Simulation summary

| compound | symmetry | case | functional | cell volume per atom [Å3/atom] | measured |
|---|---|---|---|---|---|
| Cu1 F4 Tl1 | I4/mcm, tetragonal | - | r²SCAN | 14.3 | - |
| CrF2 | C2/m | - | r2SCAN+U | 13.8 | CrF2 (P21/c): volume 12.96 Å³/atom (diffraction) |
| K2 Mg4 Sb2 Sn1 | I4/mmm, tetragonal | - | GGA-PBE | 30.5 | - |
| Br6 Hf2 Te1 | P-1, triclinic | spin-paired calculation | r2SCAN+rVV10 | 31.9 | - |
| Cl7 Nb1 Ta2 | I4/mmm, tetragonal | - | r2SCAN+rVV10 | 24.0 | - |
| Fe6O7F | Cm | - | r2SCAN+U | 11.1 | - |
| KBF4 | P4/n | - | r²SCAN | 13.0 | KBF4 (Pnma): volume 13.90 Å³/atom (diffraction) |
| CeTaN3 | Pnma | - | GGA-PBE | 12.8 | - |